With GGA-PBE, we obtain for half-Heusler ZrCoBi (biaxial ε∥ = +3%, (110) plane) an average volume per atom of 20.7 Å³ per atom. With GW (G0W0@PBEsol), we obtain for MoSeTe in R3m (biaxial ε∥ = +2.4%, (0001) plane) a computed energy band gap of 0.77 eV. With GGA-PBE, we obtain for PbHgSSe in R3m (remark: doubtful: it includes the strain energy of another functional's geometry) an enthalpy of formation of -0.24 eV per atom. Calculations on SnSb2P2I2 in R3m with GGA-PBE yield a unit-cell parameter a of 3.944 Å, a length of lattice vector c of 45.23 Å, a crystallographic density Dx of 5.544 g/cm^3 and an average nearest-neighbor distance of 2.889 Å. Calculations on the lanthanum lutetium aluminum oxide LaLuAl2O6 in P4/mmm (pressure: 1.5 GPa) with GGA-PBE yield a volumetric change of -0.744 %. Calculations on wurtzite copper(I) chloride with PBE+rVV10L yield a computed energy band gap of 0.47 eV. In the lab, CuCl (F-43m) shows a band gap of 3.42 eV (single crystal, direct). With GGA-PBEsol, we obtain for the scandium yttrium gallium oxide ScYGa2O6 in R32 (pressure: 4.5 GPa) a unit-cell parameter a of 5.323 Å, a length of lattice vector c of 12.68 Å, a crystallographic density Dx of 5.910 g/cm^3, an average nearest-neighbor distance of 1.975 Å and a Ga-site bond length averaged over the 6 nearest neighbours of 1.951 Å. With SCAN, we obtain for IrCoSi2 in Pmn21 a D(E) averaged from about 0.2 eV below to about 0.2 eV above EF of 0.360 states/eV per atom. With PBE+U, we obtain for the hafnium zirconium titanium oxide HfZr2TiO8 in Pm (uniaxial strain ∥ [100]: +1.2%) a harmonic mean of the directional hole effective masses of 2.774 m₀. Calculations on intermetallic Ni4AuCuSn2 in Amm2 (uniaxial strain ∥ [100]: +1%) with GGA-PBEsol yield a D(E) averaged from about 0.2 eV below to about 0.2 eV above EF of 0.583 states/eV per atom, a strain energy per atom of 0.519 meV/atom and a uniaxial stress (tension positive) of 1.338 GPa. Calculations on the cobalt nickel silicide Co3NiSi8 in C2/m (biaxial ε∥ = +0.5%, (001) plane) with GGA-PBEsol yield a unit-cell parameter a of 12.56 Å, a lattice parameter b of 3.781 Å, a length of lattice vector c of 6.486 Å, a crystallographic density Dx of 5.044 g/cm^3, an average nearest-neighbor distance of 2.297 Å and a min. Ni–1NN distance of 2.324 Å. Calculations on the zirconium molybdenum indium telluride Zr2Mo2InTe8 in Imm2 (biaxial ε∥ = -0.5%, (001) plane) with GGA-PBEsol yield a D(E) averaged from about 0.4 eV below to about 0.4 eV above EF of 0.374 states/eV per atom and a largest local magnetic moment (spin contribution) of 0.001 μB. With GGA-PBE, we obtain for LiDyCo in Pnma an enthalpy of formation of 0.01 eV per atom. Calculations on an atomically thin sheet of PbI2 (lead iodide) (+1% equibiaxial in-plane strain) with PBE+D3(BJ) yield a lowest q = 0 optical phonon frequency ν_opt (minus sign if imaginary) of 60.99 cm⁻¹. Calculations on the potassium sodium cobalt oxide K3Na11Co2O9 in P3 with PBE+U yield an average volume per atom of 15.9 Å³ per atom. With MACE-MPA-0 (machine-learned potential), we obtain for lautite (CuAsS) (+2.25% (001) biaxial strain, out-of-plane dimension fixed) a strain energy per atom of 7.235 meV/atom and an average in-plane stress (σxx + σyy)/2 (tensile > 0) of 2.469 GPa. Calculations on a sheet of GdYBr6 with HSE yield an electron affinity of 3.07 eV. Calculations on Al2AsSb in R3m (+2% biaxial strain in the (11-20) plane) with GGA-PBE yield a lowest q = 0 optical phonon frequency ν_opt (minus sign if imaginary) of 62.16 cm⁻¹. With GGA-PBE, we obtain for HfSiO4 (hafnium silicate) in F-43m (-2.4% (001) biaxial strain, out-of-plane dimension fixed) a lowest q = 0 optical phonon frequency ν_opt (minus sign if imaginary) of -126.1 cm⁻¹, a mean high-frequency relative permittivity of 2.227, a static refractive index n(0) averaged over directions of 1.492 and a double refraction (ne − no) of 0.012. Experiment gives unstrained HfSiO4 (phase not stated) an electronic permittivity of 3.8. Calculations on the niobium tungsten molybdenum sulfide NbWMo2S8 in P-6m2 (pressure: 0.5 GPa) with PBE+D3(BJ) yield a volumetric change of -0.951 %. With AM05, we obtain for ordered Zn0.25Cd0.75Se in P-43m an elastic tensor component C44 of 25.13 GPa, a Poisson's ratio (Hill) of 0.365, a vL (polycrystal) of 3.818 km/s, a transverse sound velocity vt of the polycrystalline aggregate of 1.758 km/s and a ΘD (elastic) of 197.4 K. Calculations on Ga2Al2PAs3 in P-4m2 (-0.5% biaxial strain in the (001) plane) with GGA-PBEsol yield a harmonic mean of the directional hole effective masses of 0.192 m₀, a strain energy per atom of 0.402 meV/atom and an average in-plane stress (σxx + σyy)/2 (tensile > 0) of -0.589 GPa. Calculations on the chromium nickel antimonide CrNiSb in P-62m (+1% (0001) biaxial strain, out-of-plane dimension fixed) with PET-OMat-S (machine-learned potential) yield a strain energy per atom of 1.878 meV/atom and an average in-plane stress (σxx + σyy)/2 (tensile > 0) of 1.796 GPa. Calculations on CuS (copper(II) sulfide) in P42/mmc with GGA-PBEsol yield an average volume per atom of 17.5 Å³ per atom. Measurements on CuS (P63/mmc) find a volume of 17.01 Å³/atom (diffraction).